First-principles data

| Crystal | Symmetry | Case | Theory | Remark | Result | observed |
|---|---|---|---|---|---|---|
| orthorhombic VWAl | Cmcm | - | HSE06 | - | calculated band gap 0.00 eV | - |
| trigonal Be3Zn3S5Se | P3m1 | +1% equibiaxial strain in (0001) | B1WC | - | calculated smallest direct gap 3.332 eV | - |
| 8H-SiC | - | - | mBJ | - | calculated band gap 2.73 eV | band gap 2.86 eV (8H, indirect, exciton gap) |
| NbPt3 | Pm-3m | -0.5% biaxial strain in the (001) plane | r2SCAN | - | lowest optical phonon at the zone centre (negative if imaginary) 99.44 cm⁻¹ | - |
| triclinic AgAuN4Te2 | P-1 | +1.5% [010] uniaxial strain | HSE06+D3 | - | calculated band gap 0.69 eV | - |
| orthorhombic YInO3 | Pnma | +0.8% equibiaxial strain in (010) | PBEsol | without LO-TO splitting | top optical phonon 598 cm⁻¹ | unstrained YInO3 (P63cm): highest zone-centre phonon 611 cm⁻¹ (powder, 295 K, Raman) |
| YIr3B2 | P6/mmm | - | RPA@r2SCAN | - | energy of formation -0.70 eV per atom | - |
| tetragonal Mg2LaAgF8 | I4/mmm | - | HSE06 | - | calculated smallest direct gap 5.120 eV | - |
| cubic BaSrGe | F-43m | - | PBEsol | - | shear modulus (Hill average) 12.26 GPa; Young's modulus (Hill average) 31.60 GPa; elastic constant C11 51.26 GPa; elastic constant C12 11.65 GPa; elastic constant C44 8.81 GPa; Poisson's ratio (Hill average) 0.288 | - |
| orthorhombic ordered AlAs0.2Sb0.8 | Imm2 | - | PBEsol | without LO-TO splitting | top optical phonon 337 cm⁻¹ | - |
| hexagonal CsKPdGe2 | P-6m2 | - | PBEsol | - | lowest optical phonon at the zone centre (negative if imaginary) 21.85 cm⁻¹ | - |
| B2 VRu | - | +3% [111] uniaxial strain | PET-OMAD-S (machine-learned potential) | - | volume 13.2 Å³ per atom | unstrained VRu (Pm-3m): volume 13.37 Å³/atom (diffraction) |
| rhombohedral LiSc2TaO6 | R3 | +2.25% equibiaxial strain in (0001) | HSE06 | - | strain normal to the (0001) plane -1.269 % | - |
| rhombohedral ordered In0.6Ga0.4P | R3m | - | PET-OMat-S (machine-learned potential) | - | energy of formation -0.28 eV per atom | - |
| tetragonal Sc4Zr2Bi2ON | I4/mmm | - | LDA | - | volume 17.3 Å³ per atom | - |
| wurtzite BeO | P63mc | - | G0W0+BSE | - | refractive index at 589 nm with excitons 1.746 | refractive index 1.72 (hexagonal, at 589 nm) |
| trigonal SnSi5C6 | P3m1 | -0.8% equibiaxial strain in (0001) | GLLB-SC | - | calculated band gap 1.58 eV | - |
| rhombohedral Hf2Cr3Mn | R-3m | - | vdW-DF3-opt1 | - | volume 14.2 Å³ per atom | - |
| orthorhombic TaAl2 | Cmcm | - | HSEsol | - | calculated band gap 0.00 eV | - |
| tetragonal Mg2AgAlS4 | I-42m | - | PET-OMAD-S (machine-learned potential) | - | shear modulus (Hill average) 19.96 GPa; Young's modulus (Hill average) 54.13 GPa; elastic constant C11 80.48 GPa; elastic constant C12 55.24 GPa; elastic constant C13 53.81 GPa; elastic constant C33 76.01 GPa | - |
| monoclinic Pb2CdS2Se | Cm | under biaxial strain of +3% in the (001) plane, other dimensions fixed | r2SCAN | - | mean distance to the nearest neighbour 2.674 Å; shortest distance from Pb to its first shell of neighbours 2.760 Å; longest distance from Pb to its first shell of neighbours 3.587 Å | - |
| monoclinic ordered Zn0.25Hg0.75Se0.5S0.25Te0.25 | Pm | - | PET-OMat-S (machine-learned potential) | - | bulk modulus 43 GPa | - |
| monoclinic ordered LiZnAs0.5P0.5 | Cm | ε = +2.4% along [100], all other strain components zero | HSE06 | - | calculated band gap 1.67 eV | - |
| trigonal Ge5SnS5Te | P3m1 | -2.4% equibiaxial strain in (0001) | rVV10 | without LO-TO splitting | top optical phonon 298 cm⁻¹ | - |
| orthorhombic HfTaWMo | Pmmm | in the unit cell of TiTaWMo | HSEsol | - | calculated band gap 0.00 eV | - |
| Nb4B2SnP | P-6m2 | - | SevenNet-l3i5 (machine-learned potential) | - | volume 15.3 Å³ per atom | - |
| rhombohedral GaSnO2 | R-3m | - | r2SCAN | - | energy of formation -1.53 eV per atom | - |
| monoclinic Sr2Zn2In2GaPb3 | C2 | - | r2SCAN+rVV10 | - | volume 26.9 Å³ per atom | - |
| rhombohedral SrCd3C4N8 | R-3m | - | PBEsol | - | mean electronic relative permittivity 4.253; lattice thermal conductivity across the c axis at 300 K 3.021 W/(m K); long-wavelength refractive index (mean over directions) 2.062; birefringence (extraordinary less ordinary index) 0.652 | - |
| hexagonal PbAt2 | P63mc | - | rVV10 | - | mean electron mass 0.19 electron masses | - |
| rhombohedral Na3MoO3F3 | R3 | under biaxial strain of -4.5% in the (0001) plane, other dimensions fixed | r2SCAN0 | - | calculated band gap 6.73 eV | - |
| trigonal InGa4AlSb6 | P3m1 | - | HSE06 | - | calculated band gap 0.48 eV | - |